Simulation summary

- vanthoffite Na6Mg(SO4)4: r2SCAN+rVV10 cell volume per atom 12.0 A^3/atom; vs observed: volume 12.57 Å³/atom (diffraction)
- ScVO4 [P2/c]: DFT (r2SCAN) B_0 158 GPa; vs observed: ScVO4 (zircon, I41/amd): bulk modulus 178 GPa (300 K, high-pressure powder XRD)